Cu3MgCd2P4 (P-42m) | SevenNet-0 (machine-learned potential) | volume per atom: 18.6 Å³/atom
tetragonal Co$_{2}$Cr (I4/mmm, no. 139) | MEAM (force field) | volume per atom: 11.2 Å³/atom
pyrochlore-type lanthanum zirconate | PBEsol | volume per atom: 14.1 Å³/atom; vs observed: volume 14.35 Å³/atom (diffraction)
orthorhombic ordered Mg$_{0.25}$Cd$_{0.75}$O (Amm2, no. 38) | SCAN | volume per atom: 15.7 Å³/atom
orthorhombic copper germanium selenide | SevenNet-l3i5 (machine-learned potential) | volume per atom: 22.3 Å³/atom; vs observed: Cu2GeSe3 (Cc): volume 21.48 Å³/atom (293 K, diffraction)
monoclinic ZnAuTiHf$_{3}$ (Cm, no. 8) | PET-OMat-S (machine-learned potential) | volume per atom: 19.3 Å³/atom
beta-hafnium nitride iodide | SevenNet-0+D3(BJ) (machine-learned potential) | volume per atom: 20.2 Å³/atom
monoclinic MoTi$_{5}$N$_{6}$ (C2/m, no. 12) | PBEsol | volume per atom: 9.4 Å³/atom
hexagonal molybdenum trioxide (MoO$_{3}$) (P6/mmm, no. 191) | LDA+U | volume per atom: 14.6 Å³/atom; vs observed: MoO3 (Pnma): volume 12.69 Å³/atom (diffraction)
stumpflite (PtSb) | SevenNet-0 (machine-learned potential) | volume per atom: 21.3 Å³/atom; vs observed: volume 20.10 Å³/atom (diffraction)
monoclinic WNbTaHf$_{2}$C$_{5}$ (Cm, no. 8) | rev-vdW-DF2 | volume per atom: 11.3 Å³/atom
triclinic Si$_{5}$CSn$_{4}$ (P1, no. 1) | r²SCAN+SOC | volume per atom: 22.7 Å³/atom
monoclinic arsenic telluride (As$_{2}$Te$_{3}$) (C2/m, no. 12) | PBE+D3(BJ) | volume per atom: 27.4 Å³/atom; vs observed: volume 28.35 Å³/atom (300 K, diffraction)
monoclinic Cs$_{4}$As$_{3}$Cl$_{3}$ (Cm, no. 8) | r2SCAN | volume per atom: 42.2 Å³/atom
tetragonal TaVO$_{4}$ (I$\bar{4}$m2, no. 119) | PBE | volume per atom: 12.5 Å³/atom
YAlO3 (P3m1) | PBE | volume per atom: 12.6 Å³/atom; vs observed: YAlO3 (P63/mmc): volume 12.34 Å³/atom (diffraction)
monoclinic ordered Na$_{0.75}$Li$_{0.25}$VO$_{3}$ (C2, no. 5) | MACE-MPA-0 (machine-learned potential) | volume per atom: 14.7 Å³/atom
tetragonal ordered Hf$_{0.5}$Zr$_{0.5}$Si$_{0.5}$Ge$_{0.5}$O$_{4}$ (I$\bar{4}$m2, no. 119) | PBEsol | volume per atom: 11.3 Å³/atom
3R-molybdenum disulfide | LDA | volume per atom: 16.9 Å³/atom; vs observed: volume 17.61 Å³/atom (diffraction)
hexagonal AgNi (P$\bar{6}$m2, no. 187) | PBE | volume per atom: 14.4 Å³/atom
monoclinic gallium telluride | SevenNet-0+D3(BJ) (machine-learned potential) | volume per atom: 29.7 Å³/atom; vs observed: volume 29.94 Å³/atom (diffraction)
WP2 (Cmc21) | PBE | volume per atom: 14.9 Å³/atom; vs observed: volume 14.64 Å³/atom (diffraction)
tetragonal platinum(II) sulfide (PtS) (P4$_{2}$/mmc, no. 131) | PET-OMat-S (machine-learned potential) | volume per atom: 19.0 Å³/atom; vs observed: volume 18.36 Å³/atom (diffraction)
orthorhombic ordered Hf$_{0.5}$Zr$_{0.5}$Al$_{3}$ (Cmcm, no. 63) | MACE-MPA-0 (machine-learned potential) | volume per atom: 17.0 Å³/atom
β-silver telluride | PET-MAD-S 1.6 (machine-learned potential) | volume per atom: 23.1 Å³/atom; vs observed: volume 22.58 Å³/atom (295 K, diffraction)
monoclinic ordered Sn$_{0.25}$Si$_{0.75}$O$_{2}$ (C2/m, no. 12) | r2SCAN | volume per atom: 8.8 Å³/atom
rhombohedral ordered K$_{0.5}$Li$_{0.5}$Ta$_{0.5}$Nb$_{0.5}$O$_{3}$ (R3, no. 146) | r2SCAN | volume per atom: 12.4 Å³/atom
NiAs-type chromium antimonide | SevenNet-0 (machine-learned potential) | volume per atom: 20.5 Å³/atom; vs observed: volume 19.88 Å³/atom (diffraction)
orthorhombic VYSi$_{2}$ (Pmc2$_{1}$, no. 26) | PBE | volume per atom: 17.4 Å³/atom
hexagonal MoTiN$_{2}$ (P$\bar{6}$m2, no. 187) | PBE | volume per atom: 9.9 Å³/atom
orthorhombic Al$_{6}$NiRh$_{3}$RuIr (Fmmm, no. 69) | SevenNet-l3i5 (machine-learned potential) | volume per atom: 13.4 Å³/atom
TiP (P63/mmc) | PET-MAD-S 1.6 (machine-learned potential) | volume per atom: 15.5 Å³/atom